DFT results

HISS gives Ga2InSc2N5 (C2/m) a volume of 10.6 Å³/atom.

PET-OMat-S+D3(BJ) (machine-learned potential) gives ZrCa6Se8 (Fm-3m) (at 2 gigapascals) a volume of 25.3 Å³/atom.

HSE12s predicts that Ti2ZrLuP2 (I4mm) has a volume of 17.0 Å³/atom.

Experiment gives unstrained Zr2Se (Pnnm) a volume of 19.98 Å³/atom (diffraction). DFT-HSE06 gives Zr2Se (P63/mmc) ((11-20) plane strained biaxially by +0.5%) a volume of 21.7 Å³/atom.

rev-vdW-DF2 predicts that GaInZr6 (Pm-3) has a volume of 21.3 Å³/atom.

PBEsol+U predicts that IrLa (P63/mmc) has a volume of 24.3 Å³/atom.

r²SCAN+SOC predicts that Ta3Cu2 (I4/mmm) has a volume of 15.5 Å³/atom.

PET-OMat-S (machine-learned potential) predicts that zincblende BeSe has a volume of 17.4 Å³/atom.

DFT-PBEsol gives PbCaSr2Te4 (P2/m) (uniaxially strained by +1% along [001]) a volume of 34.4 Å³/atom.

DFT-r2SCAN predicts that Ca4SrO5 (C2/m) ((001) plane strained biaxially by +1.6%) has a volume of 14.8 Å³/atom.

DFT-r2SCAN gives TlAlPAs (R3m) a volume of 25.0 Å³/atom.

DFT-r2SCAN gives Li2CsF3 (Immm) a volume of 13.4 Å³/atom.

PET-OMat-S (machine-learned potential) gives SnPbTe2 (Pmmn) a volume of 34.2 Å³/atom.

PET-OMat-S (machine-learned potential) gives In5PN2Sb2 (C2/m) a volume of 21.1 Å³/atom.

MACE-MPA-0+D3(BJ) (machine-learned potential) gives Se4O9 (R-3) a volume of 13.3 Å³/atom.

Experiment gives SrSiO3 (C2/c) a volume of 14.92 Å³/atom (293 K, diffraction). AM05 gives SrSiO3 (Pm-3m) a volume of 9.8 Å³/atom.

DFT-r2SCAN predicts that Fe2P-type Pd2Ge has a volume of 15.0 Å³/atom.

In experiments on unstrained TiO2 (Pnma), the volume is 11.43 Å³/atom (diffraction). PBEsol+U gives ramsdellite TiO2 ((100) plane strained biaxially by +2.4%) a volume of 12.0 Å³/atom.

DFT-HSE06 gives Cd2Si2PSbAs2 (C2) (uniaxially strained by +1% along [010]) a volume of 24.8 Å³/atom.

rev-vdW-DF2 gives Mg3Be2Se5 (R3m) a volume of 22.6 Å³/atom.

PET-MAD-S 1.6 (machine-learned potential) predicts that In2Pd (I4/mcm) has a volume of 20.4 Å³/atom.

DFT-r2SCAN gives Al5In2As4Sb3 (R3m) a volume of 27.1 Å³/atom.

LAK predicts that RbTl3S2 (P-4m2) (at 0.5 gigapascals) has a volume of 35.7 Å³/atom.

vdW-DF2 gives AuPdSrSi2 (I-4m2) a volume of 21.3 Å³/atom.